Calculated properties

At the hybrid DFT (HSE06) level, InSbS in Cm shows an ion-clamped dielectric constant of 9.90, a refraction index of 3.15, a double refraction of 0.461, a sub-bandgap reflectance of 0.268 and an electronic polarizability of 14.9 Å³ per formula unit.

According to r2SCAN+rVV10 and HSE06, C10H10CuN6O6 in P-1, triclinic has an ion-clamped dielectric constant of 2.69, an ionic dielectric constant of 0.92, a refraction index of 1.64, a double refraction of 0.240, a sub-bandgap reflectance of 0.059 and an electronic polarizability of 29.8 Å³ per formula unit.

According to hybrid DFT (HSE06), bismuth oxyselenide in C2/c, monoclinic has an ion-clamped dielectric constant of 9.58, a refraction index of 3.10, a double refraction of 0.482, a sub-bandgap reflectance of 0.262 and an electronic polarizability of 17.4 Å³ per formula unit. As measured, Bi2O2Se (I4/mmm) has an electronic permittivity of 13.3 (single crystal, in the basal plane, infrared reflectivity fit).

At the hybrid DFT (HSE06) level, Cs2NiO2 in I4/mmm, tetragonal shows an ion-clamped dielectric constant of 3.05, a refraction index of 1.75, a double refraction of 0.168, a sub-bandgap reflectance of 0.074 and an electronic polarizability of 12.3 Å³ per formula unit.

At the PBEsol+U level, spinel zinc thiochromite in Fd-3m, cubic shows an ion-clamped dielectric constant of 9.45, an ionic dielectric constant of 2.10, a refraction index of 3.07, a double refraction of 0.000, a sub-bandgap reflectance of 0.259 and an electronic polarizability of 21.7 Å³ per formula unit.

According to hybrid DFT (HSE06), Ba2SrTe3 in Immm, orthorhombic has an ion-clamped dielectric constant of 5.28, a refraction index of 2.30, a double refraction of 0.003, a sub-bandgap reflectance of 0.155 and an electronic polarizability of 34.6 Å³ per formula unit.

At the r2SCAN+U+rVV10 and HSE06 level, MnF4 in P21/c shows an ion-clamped dielectric constant of 2.71, an ionic dielectric constant of 2.06, a refraction index of 1.65, a double refraction of 0.111, a sub-bandgap reflectance of 0.060 and an electronic polarizability of 5.07 Å³ per formula unit.

According to hybrid DFT (HSE06), MgInGaO4 in R3m, rhombohedral has an ion-clamped dielectric constant of 3.50, a refraction index of 1.87, a double refraction of 0.057, a sub-bandgap reflectance of 0.092 and an electronic polarizability of 8.81 Å³ per formula unit.

According to DFT (r2SCAN), CaHfTeO6 in P-31c, trigonal has an ion-clamped dielectric constant of 3.48, an ionic dielectric constant of 7.60, a refraction index of 1.87, a double refraction of 0.226, a sub-bandgap reflectance of 0.091 and an electronic polarizability of 13.2 Å³ per formula unit.

According to DFT (r2SCAN), KZr2(AsO4)3 in R-3c, rhombohedral has an ion-clamped dielectric constant of 2.99, an ionic dielectric constant of 7.31, a refraction index of 1.73, a double refraction of 0.010, a sub-bandgap reflectance of 0.072 and an electronic polarizability of 28.1 Å³ per formula unit.

At the r2SCAN and r2SCAN+rVV10 level, RbAuBr4 in P21/c shows an ion-clamped dielectric constant of 4.25, an ionic dielectric constant of 2.18, a refraction index of 2.06, a double refraction of 0.218, a sub-bandgap reflectance of 0.120 and an electronic polarizability of 24.3 Å³ per formula unit. Measurements on RbAuBr4 (phase not stated) find a refractive index of 2.16 (at 589 nm, greatest principal value).

At the hybrid DFT (HSE06) level, Ca3C3Se in P-6m2, hexagonal shows an ion-clamped dielectric constant of 5.03, a refraction index of 2.24, a double refraction of 0.369, a sub-bandgap reflectance of 0.147 and an electronic polarizability of 18.2 Å³ per formula unit.

At the r2SCAN and HSE06 level, PdP3O9 in P-1, triclinic shows an ion-clamped dielectric constant of 2.91, an ionic dielectric constant of 2.36, a refraction index of 1.71, a double refraction of 0.161, a sub-bandgap reflectance of 0.068 and an electronic polarizability of 16.9 Å³ per formula unit.

At the hybrid DFT (HSE06) level, MgTaF6 in C2/m shows an ion-clamped dielectric constant of 2.03, a refraction index of 1.43, a double refraction of 0.003, a sub-bandgap reflectance of 0.031 and an electronic polarizability of 7.09 Å³ per formula unit.

According to r2SCAN and r2SCAN+rVV10, Ag3SbSe2S2 in C2, monoclinic has an ion-clamped dielectric constant of 9.78, an ionic dielectric constant of 2.96, a refraction index of 3.13, a double refraction of 0.370, a sub-bandgap reflectance of 0.266 and an electronic polarizability of 34.6 Å³ per formula unit.

At the r2SCAN and HSE06 level, cupric molybdate in Cmcm, orthorhombic shows an ion-clamped dielectric constant of 3.92, an ionic dielectric constant of 3.21, a refraction index of 1.98, a double refraction of 0.145, a sub-bandgap reflectance of 0.108 and an electronic polarizability of 9.01 Å³ per formula unit.

At the hybrid DFT (HSE06) level, Yb2RuH6 in Fm-3m shows an ion-clamped dielectric constant of 5.18, a refraction index of 2.28, a double refraction of 0.000, a sub-bandgap reflectance of 0.152 and an electronic polarizability of 12.6 Å³ per formula unit.

At the r2SCAN and r2SCAN+rVV10 level, boron nitride in P63/mmc, hexagonal (remark: has imaginary modes) shows an ion-clamped dielectric constant of 3.64, a refraction index of 1.91, a double refraction of 0.544, a sub-bandgap reflectance of 0.098, an electronic polarizability of 2.12 Å³ per formula unit and a maximum polar-mode LO frequency ωLO of 1618 cm⁻¹. As measured, it has an electronic permittivity of 4.95 (hexagonal, in the basal plane, 298 K, pyrolytic, infrared reflectance), a refractive index of 1.952 (3-coordinated, at 589 nm, mean over crystal directions) and a size of the birefringence of 0.9 (hexagonal layered (hBN), single crystal, at 250 nm, optically negative, imaging spectroscopic ellipsometry). As measured, BN (cubic, F-43m) has a zone-centre LO phonon of 1305 cm⁻¹ (zero-pressure intercept of linear pressure fit, Raman spectroscopy).

At the hybrid DFT (HSE06) level, alpha-gadolinium(III) sulfide shows an ion-clamped dielectric constant of 6.88, a refraction index of 2.62, a double refraction of 0.036, a sub-bandgap reflectance of 0.201 and an electronic polarizability of 17.6 Å³ per formula unit.

According to hybrid DFT (HSE06), KZn2(BO3)Br2 in R32, rhombohedral has an ion-clamped dielectric constant of 2.49, a refraction index of 1.58, a double refraction of 0.036, a sub-bandgap reflectance of 0.050 and an electronic polarizability of 16.0 Å³ per formula unit.

According to hybrid DFT (HSE06), Ti3O3N2 in Cmcm, orthorhombic has an ion-clamped dielectric constant of 6.79, a refraction index of 2.61, a double refraction of 0.369, a sub-bandgap reflectance of 0.198 and an electronic polarizability of 14.4 Å³ per formula unit.

At the hybrid DFT (HSE06) level, barium tellurite in P21/c, monoclinic shows an ion-clamped dielectric constant of 3.25, a refraction index of 1.80, a double refraction of 0.100, a sub-bandgap reflectance of 0.082 and an electronic polarizability of 10.0 Å³ per formula unit.

At the hybrid DFT (HSE06) level, SrCaHf2O6 in Imm2 shows an ion-clamped dielectric constant of 3.86, a refraction index of 1.97, a double refraction of 0.010, a sub-bandgap reflectance of 0.106 and an electronic polarizability of 15.5 Å³ per formula unit.

At the hybrid DFT (HSE06) level, Pm2O3 in Ia-3 shows an ion-clamped dielectric constant of 3.70, a refraction index of 1.92, a double refraction of 0.000, a sub-bandgap reflectance of 0.100 and an electronic polarizability of 9.50 Å³ per formula unit.